DFT results

We ran HSE06 on BaAgSbSe3 (space group P21/m) and found that its computed band gap is 1.2 eV. We ran MACE-MPA-0 (machine-learned potential) on a neutral barium vacancy in Ba₃Nb₄O₁₂ (space group #229) (38-atom supercell, referenced to the pure elements) and found that its defect formation energy is 3.3 eV. When Y₆IrRhO₁₄ (space group #5) is calculated with PBEsol, the volume is 13 Å³ per atom. When WMo₂Ge₆ (space group #69) is calculated with v2-sregTM, the density of states within about 0.2 eV of the Fermi level is 0.192 states/eV per atom. We ran HSE06 on the (100) face of CsCu₅Se₃ (space group #51) (19.8 Å thick layer) and found that its computed band gap is 0.8 eV. Measurements on bulk CsCu5Se3 (Pmma) find a band gap of 1.4 eV (optical absorption). When the neutral barium self-interstitial in Ba₂ScRuO₆ (space group #225) (30-atom supercell, referenced to the pure elements) is calculated with r²SCAN+D3(BJ) (remark: not the ground state), the defect formation energy is 7.9 eV. When a neutral gold vacancy (next to 6 Ba and 1 Pt) in Ba₆PtAu₂Zn (space group #146) (cell size N_atoms = 30) is calculated with PBEsol, the density of states within about 0.4 eV of the Fermi level is 0.843 states/eV per atom. When the (110) face of YSc₂In₂N₅ (space group #139) (9.3 Å thick layer) is calculated with PBEsol, the surface energy is 1.0 J/m². When BaCaMo₂O₈ (space group #82) is calculated with PBEsol, the energy of formation is -2.6 eV per atom. We ran HSE06 on the (100) face of SrCuGa₂Al (space group #119) (10.5 Å thick layer) and found that its density of states within about 0.2 eV of the Fermi level is 0.396 states/eV per atom. When an isolated sheet of WMoS₂Se₂ (space group #12) (2L) is calculated with HSEsol, the ionization potential is 6.3 eV. When the (100) face of UCu₂Ge₂ (space group #139) (6.0 Å thick layer) is calculated with BEEF-vdW, the density of states within about 0.2 eV of the Fermi level is 1.002 states/eV per atom, the spin polarisation near the Fermi level is 45.67 % and the largest spin moment on one atom is 2.814 μB. We ran r2SCAN on the (10-10) surface of ZrCoC (space group P-62m) (20.6 Å film) and found that its mean distance to the nearest neighbour is 2.261 Å, its distance between the film's outermost nuclei is 19.95 Å and its shortest distance between two atoms is 2.086 Å. When the (100) surface of CaBiO2I (space group I4mm) (9.9 Å film) is calculated with r²SCAN+D3(BJ), the ionization potential is 4.3 eV. When a neutral ruthenium vacancy (site 1 of 2) in TiRu₃O₈ (space group #10) (cell size N_atoms = 48) is calculated with r²SCAN+D3(BJ)-ATM, the density of states within about 0.4 eV of the Fermi level is 0.510 states/eV per atom. When a tin dopant on an antimony site in MgCuSb (space group #36) (1 out of 8) is calculated with r²SCAN+SOC (remark: doubtful: it includes the strain energy of another functional's geometry), the substitution energy is 0.3 eV. When the (112̄0) face of Ni₂CuAl₂ (space group #156) (4.0 Å thick layer) is calculated with PBEsol, the surface energy is 1.8 J/m². We ran SCAN+rVV10 on a lutetium dopant on a lanthanum site in La₂Au₃GaAl₄ (space group #21) (1 out of 6) and found that its density of states within about 0.4 eV of the Fermi level is 0.409 states/eV per atom. We ran LDA on RbSc₅Se₈ (space group #12) (remark: doubtful: it includes the strain energy of another functional's geometry) and found that its energy of formation is -1.8 eV per atom. When a neutral nitrogen vacancy (next to 3 Al and 1 In) in In₃Al₄N₇ (space group #44) (cell size N_atoms = 28) is calculated with HSE06 (remark: doubtful), the net spin moment of the cell is 0.500 μB and the largest spin moment on one atom is 0.025 μB. When delafossite CuFeO2 (space group R-3m) is calculated with PBEsol (remark: doubtful: it relaxed to a cell whose proportions differ from the given one's by over 8%), the density of states within about 0.4 eV of the Fermi level is 0.622 states/eV per atom, the spin polarisation near the Fermi level is -87.59 % and the largest spin moment on one atom is 0.995 μB. Experiment gives CuFeO2 (R-3m) an ordered moment of 4.4 μB (for Fe, by neutron diffraction). We ran PBEsol+SOC on Ca substituting for Sn in α-Sn (space group Fd-3m) (1 in 32) and found that its density of states within about 0.4 eV of the Fermi level is 0.247 states/eV per atom. We ran HSE06 on the (001) face of MgFe₄Sn₆ (space group #121) (9.5 Å thick layer) (remark: doubtful) and found that its spin polarisation near the Fermi level is -6.26 %. We ran PET-OMat-S (machine-learned potential) on the (100) surface of Pd4Au3Al (space group I4/mmm) (4.1 Å film) and found that its surface energy is 1.1 J/m². We ran PBEsol on a mercury dopant on an indium site (site 6 of 6) in In₈P₃As₅ (space group #8) (1 out of 16) and found that its substitution energy is 1.1 eV. We ran SOGGA11 on a ruthenium dopant on a niobium site in Nb₂O₅ (niobium pentoxide) (space group #2) (1 out of 8) (remark: doubtful) and found that its computed widest gap near the Fermi level is 0.634 eV. Experiment gives undoped Nb2O5 (phase not stated) a band gap of 3.4 eV (approximate). When Sc₄V₃FeO₁₂ (space group #2) is calculated with r2SCAN, the energy of formation is -3.1 eV per atom. When Sb substituting for S (site 3 of 3) in In7GaSe5S3 (space group P3m1) (1 in 12) is calculated with r²SCAN50, the computed gap between filled and empty levels is 1.970 eV, the net spin moment of the cell is 1 μB and the largest spin moment on one atom is 0.314 μB. When a bismuth dopant on a technetium site in SrTcO₃ (space group #12) (1 out of 6) is calculated with r2SCAN (remark: doubtful: two programs disagree under PBEsol), the substitution energy is 3.4 eV. We ran PBEsol on Se substituting for Te (site 3 of 7) in CdHg4Zn2Te7 (space group Imm2) (1 in 14) and found that its substitution energy is -0.2 eV. We ran r²SCAN+rVV10 on the (10-10) surface of Ni2Zn2Ge (space group P-3m1) (13.6 Å film) and found that its work function is 4.5 eV. When a neutral zirconium antisite on the sulfur site (5-fold site) in Sc₆ZrS₈ (space group #225) (cell size N_atoms = 30) is calculated with LDA, the density of states within about 0.4 eV of the Fermi level is 0.522 states/eV per atom.